Calculated properties

Q: What does PET-OMAD-S+D3(BJ) (machine-learned potential) give for Bi₃InTe₆ in R3m?
A: The formation energy is -0.23 eV/atom.

Q: What does HSE06+D3 give for CFN in I4mm (at 4 GPa)?
A: The lattice constant a is 3.930 Å, the lattice constant c is 5.137 Å, the density is 1.884 g/cm³, the mean distance to the nearest neighbour is 1.184 Å and the mean distance from the F site to its first shell of neighbours is 1.250 Å.

Q: What does r2SCAN give for Cu₆Hf₂ZrAs₆ in P3̄1m?
A: The density of states within about 0.4 eV of the Fermi level is 0.171 states/eV per atom.

Task: estimate the PET-OMAD-S (machine-learned potential) result for ordered Ga₀.₅Al₀.₅P₀.₂₅As₀.₇₅ in P3m1 (under uniaxial strain of -1% in the [0001] direction).
Answer: energy relative to the unstrained cell 0.918 meV/atom and uniaxial stress, positive in tension -1.336 GPa

Task: estimate the HSE06 result for PuF₃ in P6₃/mmc (under uniaxial strain of +1.6% in the [112̄0] direction).
Answer: magnetic moment 1.25 μB/atom

Q: What does TPSS give for Pb₅SnZnSe₇ in R3m (at 6 GPa)?
A: The calculated band gap is 0.00 eV.

Q: What does SevenNet-l3i5 (machine-learned potential) give for MgCd2Sn2S5 in R-3m?
A: The volume is 21.9 Å³/atom.

Task: estimate the MACE-MPA-0 (machine-learned potential) result for BaZrPbO₅ in C2/c.
Answer: volume 17.4 Å³/atom

Q: What does rVV10 give for O in Cmme?
A: The bulk modulus is 16 GPa.
When O2 (solid) is measured, the bulk modulus is 3.6 GPa (7 K).

Q: What does r2SCAN+SOC give for ordered CaPd₂As₁.₅Sb₀.₅ in P4̄m2?
A: The volume is 19.9 Å³/atom.

Q: What does r2SCAN give for Li₆Cu₂In in Immm?
A: The density of states within about 0.2 eV of the Fermi level is 0.336 states/eV per atom.

Task: estimate the r2SCAN result for RbTiPO5 in Pna21.
Answer: volume 14.0 Å³/atom
As measured, it has a volume of 13.91 Å³/atom (293 K, diffraction).